First-principles data

Task: estimate the PBE result for the (0001) face of trigonal MnFe2 in P-3m1 (9.5 Å film) (remark: doubtful).
Answer: work function 3.66 eV

Task: estimate the PBE0@PBE result for monoclinic WMoSeTe3 in Pm.
Answer: calculated smallest direct gap 1.967 eV

Task: estimate the PBE result for the (100) face of orthorhombic CoAgIr in Imm2 (5.4 Å film).
Answer: density of states within about 0.2 eV of the Fermi level 1.125 states/eV per atom and largest spin moment on one atom 2.102 μB

Q: What does PBEsol give for N substituting for C (site 6 of 6) in MoSi5C6 in Cm (1 in 18)?
A: The density of states within about 0.4 eV of the Fermi level is 0.206 states/eV per atom.

Task: estimate the r2SCAN result for the (10-10) face of hexagonal CaGa2 in P6_3/mmc (7.7 Å film).
Answer: calculated band gap 0.00 eV

Q: What does r2SCAN give for the (10-10) surface of layered hexagonal AlN in P63/mmc (17.2 Å film)?
A: The surface energy is 2.09 J/m².

Task: estimate the HSE06@PBE result for In2Al8P5SbAs4 in Cm.
Answer: calculated band gap 1.46 eV

Task: estimate the LDA result for carbon substituting for nitrogen (site 6 of 6) in trigonal In2GaN3 in P3m1 (1 in 18).
Answer: lattice constant a 3.385 Å, lattice constant c 16.71 Å, mean distance from the doped site to its 4 nearest neighbours 2.067 Å and change in volume per atom 0.487 %

Q: What does PBE+D3(BJ) give for a sheet of monoclinic MoReS4 in Pm (1 layer)?
A: The formation energy is -0.60 eV per atom.

Task: estimate the LDA result for the (10-10) face of hexagonal HfN (hafnium nitride) in P6_3/mmc (10.8 Å film).
Answer: density of states at the Fermi level 0.367 states/eV per atom

Q: What does HSE06@PBE give for the (0001) face of hexagonal SiSn in P6_3/mmc (20.7 Å film, hydrogen-capped)?
A: The ionization energy is 4.74 eV.

Q: What does LDA give for a sheet of rhombohedral InGaS2 in R3m (1 layer)?
A: The hole mass (harmonic mean over directions) is 3.329 m_e.

Q: What does MACE-MPA-0 (machine-learned potential) give for tetragonal Tl4In4ICl3Br4 in I4mm (remark: doubtful: the cell and its end members may not have kept one structure)?
A: The energy of mixing from TlInClBr and TlInIBr in the P4mm structure is 7.728 meV/atom.

Experimentally, MgSiN2 (Pna21) has a smallest direct gap of 6.35 eV (film, optical transmittance).
Q: What does HSE06@PBE give for the (110) face of chalcopyrite magnesium silicon nitride in I-42d (8.1 Å film)?
A: The calculated smallest direct gap is 3.989 eV.

Task: estimate the PET-OMat-S (machine-learned potential) result for the (101) face of tetragonal Zr2Fe in I4/mcm (10.4 Å film).
Answer: surface energy 1.63 J/m²

Q: What does PBEsol give for the (110) surface of Li2AuGa in F-43m (8.7 Å film)?
A: The mean distance to the nearest neighbour is 2.608 Å, the distance between the film's outermost nuclei is 6.881 Å and the shortest distance between two atoms is 2.556 Å.

Task: estimate the PET-OMat-S (machine-learned potential) result for a neutral missing carbon atom (site 2 of 4) in monoclinic Zr2Ta5C7 in C2/m (28-atom cell, from the pure elements).
Answer: formation energy 0.59 eV

Task: estimate the optB88-vdW result for the (100) face of orthorhombic ruthenium diboride (5.7 Å film) (remark: doubtful: it includes the strain energy of another functional's geometry).
Answer: surface energy 2.71 J/m²

Q: What does PBE+D3(BJ) give for a neutral Sn interstitial in MgSnO2 in Pm (24-atom cell, from the pure elements)?
A: The formation energy is 1.54 eV.

Q: What does PBEsol give for cubic CrReO4 in P-43m?
A: The magnetic moment is 0.79 μB per atom.

Q: What does PET-OMat-S (machine-learned potential) give for the (100) face of monoclinic RuNiGe2 in P2_1 (14.3 Å film)?
A: The surface energy is 1.33 J/m².

Q: What does r2SCAN give for the (001) surface of W2C in Pbcn (10.4 Å film) (remark: doubtful: it includes the strain energy of another functional's geometry)?
A: The surface energy is 3.54 J/m².

Task: estimate the MACE-MPA-0 (machine-learned potential) result for chlorine substituting for oxygen (site 1 of 5) in monoclinic Y2GeSiO7 in Cm (1 in 21).
Answer: substitution energy 3.41 eV

Q: What does PBE+D3 give for a neutral S vacancy (4-fold site) in InAlS3 in P63/mmc (30-atom cell, from the pure elements) (remark: doubtful: it includes the strain energy of another functional's geometry)?
A: The formation energy is 1.93 eV.

Task: estimate the r2SCAN result for Nb2CSn MAX phase in P63/mmc.
Answer: density of states within about 0.4 eV of the Fermi level 0.457 states/eV per atom

Q: What does PET-OMat-S (machine-learned potential) give for orthorhombic Na4Pd3AuPb4 in C222?
A: The volume is 23.5 Å³ per atom.

Q: What does BLYP give for the (111) face of fcc copper (4.1 Å film)?
A: The density of states within about 0.2 eV of the Fermi level is 0.341 states/eV per atom.

Q: What does r2SCAN give for the (11-20) surface of CaCd2P2 in P-3m1 (8.6 Å film)?
A: The ionization energy is 4.48 eV.

Task: estimate the PBEsol result for the (110) face of B2 iron monoaluminide (8.0 Å film).
Answer: work function 4.66 eV

Q: What does r2SCAN give for the (0001) face of trigonal MoSnSi in P3_212 (11.7 Å film)?
A: The work function is 4.22 eV.

Task: estimate the PET-OMAD-S (machine-learned potential) result for the (110) face of monoclinic Hf4ZrC5 in C2/m (6.2 Å film).
Answer: surface energy 3.67 J/m²

Task: estimate the PBEsol result for tetragonal MoAs2 (molybdenum diarsenide) in I4/mmm.
Answer: lattice constant a 3.353 Å, lattice constant c 8.408 Å, density 8.636 g/cm³, mean distance to the nearest neighbour 2.736 Å and shortest distance between two atoms 2.736 Å